(001)-oriented BiPO4 surface (#63), 3.6 Å thick film; HSE06@PBE; EA: 3.58 eV
InAlO3 (P63/mmc), (10-10) surface, 8.5 Å film; GGA-PBEsol; EA: 4.37 eV
SnGeSeTe (#11), two-dimensional structure, number of layers: 2; DFT-LDA; EA: 4.26 eV
AlSb, (110)-oriented slab, about 9 Å thick, with phosphorus in place of the outermost antimony; r²SCAN; EA: 4.21 eV
(010)-oriented M-type LuTaO4 surface, 10.9 Å thick film; GGA-PBE; EA: 3.54 eV
Al2SeS (#160), two-dimensional structure, number of layers: 1; r²SCAN+D4; EA: 3.92 eV
(110)-oriented cubic InP surface (#216), 4.2 Å thick film; HSE06@PBE; EA: 3.36 eV; vs lab value: electron affinity = 4.4 eV ((110) face, derived from the photoelectric threshold)
HfO2 (Pca21), (100) surface, 10.4 Å film; GGA-PBE; EA: 2.93 eV; vs lab value: HfO2 (phase not stated): electron affinity = 2.5 eV